Simulation summary

1. L10 FeNi [P4/mmm]: PBEsol volume 10.8 Å³/atom [observed: volume = 11.49 Å³/atom (diffraction)]
2. AlB<sub>3</sub>N<sub>2</sub>P<sub>2</sub> [P2<sub>1</sub>/m]: PBE+D3(BJ) volume 12.8 Å³/atom
3. delafossite copper(I) gallium oxide [R-3m]: r²SCAN+D4 volume 10.8 Å³/atom [observed: volume = 11.32 Å³/atom (diffraction)]
4. TiCo<sub>6</sub>Si<sub>3</sub>Ge<sub>3</sub> [P3m1]: PBE volume 12.4 Å³/atom
5. TiPtCuAl<sub>3</sub> [Amm2]: PBEsol volume 14.4 Å³/atom
6. ScCuO<sub>2</sub> [C2/m]: MACE-MPA-0+D3(BJ) (machine-learned potential) volume 12.8 Å³/atom [observed: ScCuO2 (P63/mmc): volume = 12.74 Å³/atom (290 K, diffraction)]
7. InAlSb2 [I-42d]: PBEsol volume 31.8 Å³/atom
8. GaAlNP [P222<sub>1</sub>]: PBE volume 15.5 Å³/atom
9. orthorhombic dicobalt silicide: PBEsol volume 10.3 Å³/atom [observed: volume = 10.89 Å³/atom (diffraction)]
10. Hf3ZrN4 [Pm-3m]: SevenNet-0 (machine-learned potential) volume 11.8 Å³/atom
11. ordered K<sub>0.25</sub>Na<sub>0.75</sub>H [Pm-3m]: PBEsol+D3 volume 15.8 Å³/atom
12. ScAl<sub>2</sub>Ru<sub>3</sub> [P-3m1]: PET-MAD-S 1.6 (machine-learned potential) volume 14.3 Å³/atom
13. InGaS3 [C2/m]: PBEsol volume 21.4 Å³/atom
14. ZrV [Pm-3m]: PBE volume 18.7 Å³/atom
15. SrAl<sub>2</sub>Si<sub>2</sub> [P-3m1]: PBEsol volume 22.2 Å³/atom
16. graphite (C) [P63/mmc]: LDA volume 8.6 Å³/atom [observed: volume = 8.82 Å³/atom (diffraction)]
17. B2 CoFe: MACE-MPA-0 (machine-learned potential) volume 11.7 Å³/atom [observed: volume = 11.66 Å³/atom (diffraction)]
18. LiGaGe [F-43m]: PBEsol volume 17.8 Å³/atom [observed: LiGaGe (P63mc): volume = 17.07 Å³/atom (diffraction)]
19. ordered Sn<sub>1.5</sub>Ge<sub>0.5</sub>C [P3m1]: PBEsol volume 19.6 Å³/atom
20. TiPd<sub>3</sub>Si<sub>3</sub>Ge [Pm]: PBEsol volume 14.9 Å³/atom
21. gallium monoarsenide (GaAs): GFN1-xTB (tight binding) volume 24.1 Å³/atom [observed: volume = 22.59 Å³/atom (diffraction)]
22. SnGeBi<sub>2</sub>Te<sub>5</sub> [P1]: PET-OMAD-S (machine-learned potential) volume 32.2 Å³/atom
23. dibismuth tritelluride (Bi<sub>2</sub>Te<sub>3</sub>) [R-3m]: LDA volume 33.2 Å³/atom [observed: volume = 33.95 Å³/atom (diffraction)]
24. Ga3Al3AsP5 [Cm]: r2SCAN volume 20.8 Å³/atom
25. ordered Sn<sub>0.5</sub>GeSi<sub>1.5</sub>N<sub>4</sub> [Pm]: LDA volume 11.8 Å³/atom
26. Na3As-type trilithium phosphide: PBE volume 14.8 Å³/atom [observed: volume = 14.63 Å³/atom (167 K, diffraction)]
27. NbVN<sub>2</sub> [P3m1]: PBE volume 11.9 Å³/atom
28. ordered Ru<sub>2</sub>Ge<sub>0.5</sub>Si<sub>0.5</sub> [Pmn2<sub>1</sub>]: r2SCAN volume 13.4 Å³/atom
29. Cu<sub>2</sub>AgTaS<sub>2</sub>Te<sub>2</sub> [P2]: LDA volume 23.4 Å³/atom
30. ordered ZnS<sub>0.5</sub>Se<sub>0.5</sub> [R3m]: PBEsol volume 20.7 Å³/atom
31. W<sub>2</sub>MoGe<sub>2</sub>Si<sub>4</sub> [Fmm2]: PBEsol volume 13.9 Å³/atom
32. lead monotelluride (PbTe) [Fm-3m]: PET-OMat-S (machine-learned potential) volume 35.5 Å³/atom [observed: volume = 33.60 Å³/atom (diffraction)]